Simulation summary

According to r2SCAN, TiMo2AlC2 MAX phase has a bulk elastic modulus of 233 GPa.

According to r2SCAN+U, Mg3Mn2O7 (space group Cmc21) has a calculated minimum vertical gap between the valence and conduction bands of 1.43 eV.

At the r2SCAN level, ScRhGe (space group Pnma) shows a maximum phonon frequency ω_max at the Gamma point (no NAC) of 280 cm-1, a minimum optical vibrational frequency of 91 cm-1 and a root-mean-square vibrational frequency of 187.7 cm-1.

At the HSE06 level, rutile SnO2 (space group P42/mnm) (temperature: 300) shows a κ_L,c (300 K, BTE, HSE06) of 61.21 W m-1 K-1. Experiment gives it a thermal conductivity of 51.4 W/(m K) (tetragonal, single crystal, along c, 298 K, laser flash).

According to r2SCAN, Li5YS4 (space group P2/m) has a magnetization M of 0.00 Bohr magnetons per atom.

According to r2SCAN+rVV10, Lu3InS6(2 2 1) surface (space group Cmc21) has a specific surface energy of 0.73 J m-2.

At the r2SCAN+rVV10 level, Sb8Se3S9 (space group P-1) shows a mass density of 4.91 g/cc, an energy relative to competing phases of 4 meV per atom and a crystal binding energy relative to isolated atoms of 3.22 eV per atom.

At the r2SCAN level, Cu2Ga2SeS3 (space group C2) shows a BTE-calculated LTC along the a axis at room temperature using r2SCAN of 9.45 W m-1 K-1, a κ_ph(300 K) parallel to b from the Peierls–Boltzmann equation at the r²SCAN level of 8.20 W m-1 K-1, a phonon thermal conductivity along the c axis at room temperature from r2SCAN Boltzmann transport calculations of 9.66 W m-1 K-1, a mean free path above which phonons carry half of the heat at room temperature (Boltzmann transport, r²SCAN) of 193.7 nm, an isotope-pure κ_ph at room temperature, averaged over directions (BTE, r2SCAN) of 9.27 W m-1 K-1 and a four-phonon scattering fraction for heat-carrying modes at room temperature from the Boltzmann transport equation with r2SCAN of 12.8 %.

At the r2SCAN level, Sc4BS3 (space group Cmmm) shows a mass density of 3.47 g/cc, an energy relative to competing phases of 21 meV per atom, a crystal binding energy relative to isolated atoms of 5.68 eV per atom and a density of states at the Fermi level of 0.23 per eV per atom.

At the r2SCAN level, Sc2BiSe (space group P-6m2) shows a resistivity ρ at 300 K of 35.0 μΩ-cm.

According to r2SCAN, TiNi2Cu (space group Pmmn) has a formation energy from the elements of -0.33 eV per atom.

According to r2SCAN+U, CaMn2SnO6 (space group P21) (remark: the magnetic order is undecided) has a magnetization M of 0.80 Bohr magnetons per atom.

At the r2SCAN level, Nb2C(01-12) surface (space group P-3m1) shows a specific surface energy of 2.70 J m-2.

At the HSE06 level, Zn2AuBO4 (space group I-42m) shows a calculated band-gap energy of 0.74 eV.

According to r2SCAN, Sc2CuGa3 (space group Pmm2) has a principal plasma energy ratio ħω_p,mid/ħω_p,max of 0.74, a planar-surface α_s of 45 %, a visible light transmission (VLT) at 200 nm film thickness of 0.00 %, a Q_LSP (−ε′/ε″) at 555 nm of 0.00, a 555 nm reflectivity of 50 % and a polarization-dependent reflectance difference (555 nm) of 8 points.

At the r2SCAN level, Sr4As2O(0 0 1) surface (space group I4/mmm) shows an ionisation energy of 3.18 eV.

At the r2SCAN+DMFT at 600 K with a fixed double counting level, YCo2Ga3 (space group Cmcm) shows a visible light transmittance of a 10 nm metal film (DMFT) of 27 %, a calculated paramagnetic-state gap in the dynamical mean-field theory calculation of optical properties of 0.0 eV, an optical spectral weight ratio SW_DMFT/SW_band (0.5 eV cutoff) of 91 %, a DMFT absorption coefficient at 5000 nm of 30.0 per μm, a DMFT reflectance at 5000 nm of 87 % and a flat-surface solar absorptivity calculated by DMFT of 46.8 %.

According to phonons at Γ and the response to a field (r2SCAN), In2AlP3 (space group I-4m2) has an ε_s (AMSET input) of 11.4 and an effective POP energy of 45 meV.

At the r2SCAN+rVV10 with the gap of HSE06, with independent particles level, Ra2Mn2Bi2O (space group P63/mmc) shows a 365 nm k value of the film of 1.79 and a real part of the film's complex refractive index at 365 nm of 2.61.

At the r2SCAN level, Sr3Nb2O7 (space group Cmcm) shows an average volume per atom of 14.0 Å³/atom.

According to r2SCAN+rVV10, TlHClF(3 0 1) surface (space group Ima2) has a specific surface energy of 0.26 J m-2.

At the r2SCAN+rVV10 level, Ag4Sn3Se8(11-20) surface (space group R-3m) shows a specific surface energy of 0.44 J m-2.

According to r2SCAN, ScPd3Sn (space group Pnma) has a bulk elastic modulus of 141 GPa.

At the r2SCAN level, La3Mg7Tl4(1 3 0) surface (space group Immm) shows a work function Φ of 3.61 eV.

At the r2SCAN+rVV10 level, the (010) surface of As2S3O12 (space group P21/c) shows a specific surface energy of 0.23 J m-2.

At the r2SCAN level, body-centered cubic V(1 1 0) surface shows a specific surface energy of 2.65 J m-2. As measured, V (bcc, Im-3m) has a mean surface energy of 2.5 J/m².

At the r2SCAN+DMFT at 600 K with a fixed double counting level, Fe5Co4 (space group I4/mmm) shows a change in resistivity ρ on lowering the assumed scattering rate from Γ to Γ/10 of 9 %, a thermoelectric power factor S²σ of the paramagnetic phase at 600 K from DMFT of 0.1 μW/(cm K²) and an electronic contribution to the thermal conductivity of the paramagnetic phase at 600 K (DMFT) of 20.9 W m-1 K-1.

According to optB86b-vdW, Bi2P2S3 (space group R-3m) has an average volume per atom of 23.0 Å³/atom.

According to Eliashberg theory (on r2SCAN's linear response, with PBEsol's spin-orbit correction), TlCu4Se3 (space group P4/mmm) has a Sommerfeld coefficient γ (r2SCAN, SOC-corrected where applicable) of 8.98 mJ/(mol K²), an anisotropic Migdal–Eliashberg critical temperature T_c (r²SCAN, SOC-corrected where applicable) of 0.0 K, an electron-phonon interaction constant λ of 0.29, a superconducting critical temperature T_c from the isotropic Eliashberg equations of 0.0 K, an electron–phonon coupling constant times mean square phonon energy (r2SCAN, including any spin–orbit correction) of 38 meV² and a logarithmic average phonon frequency ω_log in r2SCAN, including any spin-orbit correction of 7.9 meV.

At the DD-RSH-CAM with spin-orbit coupling level, chalcopyrite MgSiAs2 (space group I-42d) shows a calculated band-gap energy of 1.89 eV. In the lab, it shows a band gap of 1.83 eV.

At the r2SCAN level, CuMgO2 (space group Cmme) shows a bulk elastic modulus of 161 GPa.

According to r2SCAN, Sc3AsSe2 (space group C2/c) has a bulk elastic modulus of 87 GPa.